Within DFT-HSE06, Ba2SnO2S2 [P2_1/m] is found to have a calculated direct gap Eg,dir of 3.523 eV and an optical transition energy (median) of 7.867 eV.

Within r²SCAN+rVV10, PtTaF6 [C2/m] (-1.2% biaxial strain in the (100) plane) is found to have an electronic density of states near the Fermi level (within about 0.2 eV) of 0.487 states/eV per atom.

Within EV93, Lu2ScNbO7 [Cmcm] is found to have a harmonic mean of the directional hole effective masses of 3.221 mₑ.

Ta3MoSi2 [Fmm2] was studied in PET-MAD-S 1.6 (machine-learned potential), where its formation energy from the elements equals -0.55 eV atom⁻¹.

Within DFT-r2SCAN, BaSrPdAg3Ga4 [I212121] (+1.5% uniaxial strain along [001]) is found to have an electronic density of states near the Fermi level (within about 0.4 eV) of 0.509 states/eV per atom, an energy relative to the unstrained structure of 0.208 meV/atom and a uniaxial stress (tension positive) of 0.320 GPa.

MoPd8 [I4/mmm] (biaxially strained by +0.75% in the (001) plane) was studied in DFT-HSE06, where its volume equals 14.9 Å3/atom.

Within DFT (LDA), CO2 [R-3c] (under 1 GPa pressure) is found to have a harmonic mean of the directional hole effective masses of 3.636 mₑ.

Within DFT-HSE06, Cu2InSn [Pmmn] (started as Pmmn) is found to have an electronic density of states near the Fermi level (within about 0.2 eV) of 0.288 states/eV per atom.

Measurements on Co4N (Pm-3m) find an ordered moment of 1.75 μB (film, for Co, 17 K, polarised neutron reflectivity at 0.5 T). antiperovskite Co4N (under 12 GPa pressure) was studied in vdW-DF2, where its electronic density of states near the Fermi level (within about 0.2 eV) equals 1.436 states/eV per atom, its spin polarization P close to the Fermi level equals -78.01 % and its largest local spin magnetic moment μ_spin equals 1.888 μ_B.

Within HSE06+D3, N2O [Pnma] is found to have an electron effective mass m* of 1.62 mₑ.

Pb4ZnSeTe4 [R3m] was studied in DFT-HSE06, where its calculated band-gap energy equals 0.56 eV.

Within GFN1-xTB (tight binding), Cu7Sb [Fm-3m] is found to have a lowest ω_opt(Γ) (< 0 if imaginary) of 63.85 1/cm.